Calculated properties

When Mg<sub>2</sub>SrAs<sub>2</sub> in P-3m1 (+4.5% uniaxial strain parallel to [0001]) is calculated with PET-OMAD-S (machine-learned potential), the strain energy per atom is 10.81 meV atom⁻¹ and the σ (uniaxial, tension positive) is 3.178 GPa.

We ran LDA on Cu<sub>2</sub>PtNiSr<sub>4</sub>P<sub>4</sub> in Imm2 (remark: doubtful: it includes the strain energy of another functional's geometry) and found that its heat of formation is -0.96 eV per atom.

When Cd<sub>2</sub>SrBa<sub>2</sub> in P-3m1 is calculated with vdW-DF3-opt2, the V/N is 40.6 A^3/atom.

We ran r²SCAN+rVV10 on NbSi in Cmcm and found that its density of states within about 0.2 eV of the Fermi energy is 0.507 states/eV per atom and its Fermi-surface average of v<sub>F</sub> is 5.493 10⁵ m/s.

When AuCoBa<sub>2</sub>N in P4/mmm is calculated with HSE06 (remark: without LO-TO splitting), the highest optical phonon frequency at Γ is 756 1/cm.

We ran r²SCAN on Sc3In3Al2N8 in P2/m and found that its a is 5.437 Å, its b is 6.322 Å, its c is 5.489 Å, its density is 6.026 g/cm^3, its mean nearest-neighbour distance is 2.181 Å and its angle β between the conventional lattice vectors a and c is 109.5 degrees.

When Hf4ZnAlN2 in P-6m2 is calculated with r²SCAN, the a is 3.203 Å, the c is 14.01 Å, the density is 11.13 g/cm^3 and the mean nearest-neighbour distance is 2.401 Å.

When Ba3O2S in P-3m1 is calculated with r²SCAN, the calculated band gap is 2.31 eV.

We ran PET-MAD-S 1.6 (machine-learned potential) on Rh<sub>5</sub>Mo<sub>3</sub> in Amm2 and found that its lowest ω<sub>opt</sub>(Γ) (< 0 if imaginary) is 106.0 1/cm.

We ran LDA on GaY<sub>3</sub>O<sub>6</sub> in Cmc2<sub>1</sub> (external pressure of 12 GPa) and found that its calculated band gap is 3.93 eV. Measurements on GaY3O6 (Cmc21) at ambient pressure find a band gap of 5.49 eV (powder, UV-visible absorption).

When BiSb<sub>3</sub>P<sub>4</sub>Se<sub>4</sub> in P1 is calculated with r²SCAN+D4 (remark: doubtful: it includes the strain energy of another functional's geometry), the heat of formation is -0.02 eV per atom.

When B1 TaC ([001]–[110] shear strain: +2.25%) is calculated with r²SCAN (remark: doubtful), the ρ(300 K) is 19.8 μΩ-cm. When unstrained TaC (Fm-3m) is measured, the resistivity is 25 μΩ cm (298 K).